DFT results

formula; space group; system; theory; remark; result; lab value
HfWO4; P4/mmm; -; SevenNet-l3i5 (machine-learned potential); -; "modulus of rigidity (Hill average) 90.70 GPa; VRH Young's modulus 246.1 GPa; Poisson's ratio (Voigt–Reuss–Hill average) 0.357; longitudinal sound speed in the polycrystalline material 6.149 km s⁻¹; transverse wave speed cT in a polycrystalline solid 2.902 km s⁻¹; Debye temperature from elastic constants 437.8 K"; -
SnGeSSe; -; freestanding sheet, in-plane strain: +1%, biaxial; LDA; doubtful; electron affinity χ 4.01 eV; -
WMoS2Se2; Pm; -; PBEsol; doubtful: it includes the strain energy of another functional's geometry; formation energy -0.81 eV per atom; -
perovskite KTaO3; -; uniaxially strained by -3% along [111]; PBE; -; atomic volume 12.9 Å³/atom; unstrained KTaO3 (Pm-3m): volume = 12.69 Å³/atom (298 K, diffraction)
ordered GaTe0.5Se0.5; P63mc; -; PET-OMAD-S+D3(BJ) (machine-learned potential); -; formation energy -0.36 eV per atom; -
LaCuOSe; P4/nmm; -0.5% biaxial strain in the (110) plane; PBEsol; -; static dielectric constant ε0 19.9; -
Fe2Co3Pt3; P-4m2; -; r2SCAN; -; "density of electronic states g(E) within roughly 0.2 eV on either side of the Fermi level 0.609 states/eV per atom; spin polarisation in the vicinity of the Fermi level -56.71 %; largest atomic spin magnetic moment 3.278 μ_B"; -
Si6Ge3CSn2; Cm; -1.5% biaxial strain in the (001) plane; GFN1-xTB (tight binding); -; "E_strained − E_unstrained 5.321 meV/atom; mean in-plane stress σ∥ (positive = tensile) -0.744 GPa"; -
Sr2NbSnO6; P4/mmm; -; optB88-vdW+U; -; atomic volume 13.9 Å³/atom; -
ZrPtS4; P2/m; +3% uniaxial strain along [001]; PBE+D3(BJ); -; "maximum first-shell S–neighbour separation r_max 2.564 Å; mean ε_trans -0.692 %"; -
SrSbFeMnO6; R3; -; PBE; -; largest atomic spin magnetic moment 3.803 μ_B; -
Ba2BiTaO6; R-3; -; HSEsol; -; theoretical direct band gap 3.543 eV; Ba2BiTaO6 (R-3): band gap = 3.2 eV (film, 40 nm, optical absorption)
zincblende SiC; -; biaxial ε∥ = +1%, (001) plane; GFN1-xTB (tight binding); -; CBM effective mass 0.44 mₑ; unstrained SiC (zincblende, F-43m): electron mass = 0.31 m_e
ordered Si0.25Ge0.75; P3m1; -; PET-MAD-S 1.6 (machine-learned potential); -; softest optical mode frequency at q = 0 (negative if unstable) 54.36 1/cm; -
Bi2In2Se3Te3; Cm; -; PBE+D3(BJ); -; first-shell ⟨d⟩ at the In site 2.804 Å; -
Sc2Ge2Te5; P-3m1; P-3m1 order with 14% unlike pairs; LAK; -; density of electronic states g(E) within roughly 0.4 eV on either side of the Fermi level 0.183 states/eV per atom; -
HfZrBr4Cl4; P2; -; SevenNet-l3i5+D3(BJ) (machine-learned potential); -; formation energy -1.78 eV per atom; -
AlB5P6; Amm2; -; rev-vdW-DF2; -; density of electronic states g(E) within roughly 0.4 eV on either side of the Fermi level 0.061 states/eV per atom; -
anatase TiO2; I41/amd; -; PBE; -; static dielectric constant ε0 59.4; static permittivity = 31 (anatase, 298 K, at 1 MHz)
Mg4SnSiO8; P3m1; uniaxially strained by +1.5% along [0001]; revTPSS; -; theoretical direct band gap 2.867 eV; -
WCoGe; P-62m; under biaxial strain of -3% in the (10-10) plane, other dimensions fixed; PBEsol; -; "mean distance to the closest neighbouring atom 2.344 Å; shortest bond length from W to its first coordination sphere 2.483 Å; maximum first-shell W–neighbour separation r_max 3.099 Å"; -
La3YO6; Pm; biaxial ε∥ = -1.5%, (001) plane; HSE06@PBE; -; theoretical direct band gap 5.681 eV; -
ordered Ge1.5Si1.5N4; P-6; -; PBE; -; atomic volume 11.7 Å³/atom; -
PtNiAl3; P3m1; at 12 GPa; r2SCAN; -; "a-axis length 4.014 Å; length of lattice vector c 4.948 Å; volumetric mass density 8.051 g/cc; mean distance to the closest neighbouring atom 2.412 Å; shortest bond length from Pt to its first coordination sphere 2.444 Å; maximum first-shell Pt–neighbour separation r_max 2.782 Å"; -
orthorhombic YNiO3; -; -; PBE+U; -; atomic volume 10.9 Å³/atom; -
Na5LiSe6; P-62m; pressure: 4.5 GPa; PBEsol; -; volumetric strain -12.13 %; -
ScTaIn2As2; F222; biaxial ε∥ = +1.5%, (001) plane; PW91; -; atomic volume 20.5 Å³/atom; -
W2MoVS8; Pmm2; -; r2SCAN+rVV10; -; density of electronic states g(E) within roughly 0.4 eV on either side of the Fermi level 0.229 states/eV per atom; -
MoCoCu2; Amm2; uniaxially strained by +2% along [100]; SevenNet-0 (machine-learned potential); -; atomic volume 12.7 Å³/atom; -
TaMnMoP3; R3; -; PBE; -; magnetic moment per atom 0.13 μB per atom; -
HfZrN; Pmn21; -; PBEsol; -; atomic volume 15.4 Å³/atom; -
cubic AlF3; -; -; r2SCAN; -; "a-axis length 3.592 Å; volumetric mass density 3.008 g/cc; mean distance to the closest neighbouring atom 1.796 Å; shortest bond length from F to its first coordination sphere 1.796 Å; maximum first-shell F–neighbour separation r_max 1.796 Å"; AlF3 (trigonal, R-3c): density = 3.1 g/cm³